When the (11-20) surface of Cd2SeTe [R3m] (4.5 Å film) is calculated with HSE06@PBE, the computed direct gap Eg,dir is 2.667 eV.
Experiment gives bulk SiO2 (P42/mnm) an optical gap of 8.75 eV (single crystal, 290 K, optical absorption threshold). When the (100) face of low cristobalite (SiO₂) (slab thickness = 12.7 Å) is calculated with hybrid DFT (HSE06), the computed direct gap Eg,dir is 3.842 eV.
When bulk Cu2O (Pn-3m) is measured, the band gap is 2.02 eV. We ran hybrid DFT (HSE06) on the (111) face of cuprite Cu₂O (slab thickness = 7.5 Å) and found that its computed direct gap Eg,dir is 1.929 eV.
Measurements on bulk HfO2 (monoclinic, P21/c) find a smallest direct gap of 5.61 eV (powder, 300 K, diffuse reflectance). We ran HSE06@PBE on the (100) surface of HfO2 [P42/nmc] (8.9 Å film) and found that its computed direct gap Eg,dir is 4.924 eV.
In the lab, bulk WS2 (P63/mmc) shows a smallest direct gap of 1.98 eV (300 K, A exciton transition energy, exciton binding not added). We ran hybrid DFT (HSE06) on a sheet of WS2 [P63/mmc] (2 layers) and found that its computed direct gap Eg,dir is 2.378 eV.
When the (010) face of ordered PbS₀.₈Se₀.₂ [Immm] (slab thickness = 5.9 Å) is calculated with DFT (PBEsol), the computed direct gap Eg,dir is 1.373 eV.
When the (110) face of CsKSnCl₆ [F4̄3m] (slab thickness = 3.7 Å) is calculated with PBE+D3(BJ), the computed direct gap Eg,dir is 2.924 eV.
We ran rev-vdW-DF2 on a 2D sheet of ordered Sn₀.₅Ge₀.₅Se [P2₁/m] (1L nanosheet) and found that its computed direct gap Eg,dir is 1.167 eV.
We ran DFT (PBE) on HgSO₄ [Pmn2₁] and found that its computed direct gap Eg,dir is 1.962 eV.
We ran DFT-LDA on a 2D sheet of ordered Hf₀.₅Zr₀.₅SnS₄ [Pm] (2-layer) and found that its computed direct gap Eg,dir is 1.393 eV.
When the (112̄0) face of ordered In₀.₈Al₀.₂P₀.₆As₀.₄ [R3m] (slab thickness = 8.3 Å) is calculated with HSE03, the computed direct gap Eg,dir is 1.850 eV.
We ran DFT-LDA on the (112̄0) face of InAlCTe [R3m] (slab thickness = 3.9 Å) and found that its computed direct gap Eg,dir is 1.514 eV.